| Crystal | Space group | Case | Theory | Volume [Å³/atom] | measured |
|---|---|---|---|---|---|
| BiTaF8 | Cmmm | pressure: 1.5 GPa | MACE-MPA-0+D3(BJ) (machine-learned potential) | 14.0 | - |
| Na3BiSe4 | I-43m | - | PET-OMAD-S (machine-learned potential) | 25.4 | - |
| Ge5C3 | P-43m | - | PET-OMat-S (machine-learned potential) | 14.7 | - |
| ordered PbS0.5Te0.5 | R-3m | - | LDA | 28.3 | - |
| Pb2ZrNbO6 | P4/mmm | -2.25% strain applied along the [001] axis | MACE-MPA-0 (machine-learned potential) | 14.2 | - |
| LiAuSn2 | P-3m1 | - | TPSS | 22.6 | - |
| LiAlSn2As4 | I-4 | pressure: 3 GPa | MACE-MPA-0 (machine-learned potential) | 25.0 | - |
| CsCl-type NiMn | - | - | revPBE | 12.8 | volume = 13.23 Å³/atom (diffraction) |
| cubic CaZrO3 | Pm-3m | at 1.5 GPa | PBEsol | 13.6 | CaZrO3 (Pm-3m) at ambient pressure: volume = 12.99 Å³/atom (diffraction) |
| Ti2NbVO8 | C2/m | - | CHGNet 0.3.0 (machine-learned potential) | 11.2 | - |
| GaAl2As3 | I-4m2 | - | GFN1-xTB (tight binding) | 22.4 | - |
| SnWS3Se | P3m1 | ε_biax = +2% in the (0001) plane | PBE+D3(BJ) | 20.8 | - |
| WCrO6 | Pmma | - | MACE-MPA-0 (machine-learned potential) | 15.3 | - |
| SrSc2TiO6 | R32 | - | SevenNet-l3i5 (machine-learned potential) | 12.9 | - |
| Bi2InSbS6 | R3m | - | PBE+D3(BJ) | 24.1 | - |
| HfNb3Si3Ge | Pm | - | PBEsol | 15.9 | - |
| HfCo2Si2 | I4/mmm | - | revPBE | 13.7 | - |
| TiTaMo2 | Imm2 | - | PBEsol | 15.9 | - |
| Zr3Ge3Si6N16 | P1 | - | r²SCAN | 12.4 | - |
| Fe2Co2Pd | R3m | - | EAM (force field) | 12.3 | - |
| B1 GeC | - | - | r2SCAN+rVV10 | 10.2 | - |
| Pd6GeSi2 | P-6 | pressure: 9 GPa | SevenNet-0 (machine-learned potential) | 14.2 | - |
| PtSi | P6_3/mmc | pressure: 12 GPa | LDA | 14.7 | PtSi (Pnma) at ambient pressure: volume = 14.79 Å³/atom (diffraction) |
| MgCdSSe | Pmm2 | ε_biax = -2% in the (001) plane | PBEsol | 25.0 | - |
| Cs4ZnPAs | R3m | - | PBEsol | 42.4 | - |
| wurtzite Si0.5Ge0.5 | - | -2.4% strain applied along the [11-20] axis | Tersoff (force field) | 21.0 | - |
| Sr2ZrHfO6 | P4/mmm | - | SevenNet-0 (machine-learned potential) | 14.5 | - |
| AlN | Fm-3m | -3% biaxial strain in the (110) plane | CHGNet 0.3.0 (machine-learned potential) | 8.0 | unstrained AlN (P63mc): volume = 10.43 Å³/atom (diffraction) |
| B1 BaSe | - | ε_biax = +2.4% in the (001) plane | MACE-MPA-0 (machine-learned potential) | 38.5 | unstrained BaSe (Fm-3m): volume = 35.94 Å³/atom (diffraction) |
| Sr2RuNbO6 | I4/m | ε_biax = -1.6% in the (001) plane | r²SCAN | 12.3 | - |
| Pb2HgSn2Te5 | P4mm | - | PET-OMAD-S (machine-learned potential) | 30.5 | - |
| Ga2TeSe | R3m | -3.6% biaxial strain in the (0001) plane | PET-OMAD-S+D3(BJ) (machine-learned potential) | 24.1 | - |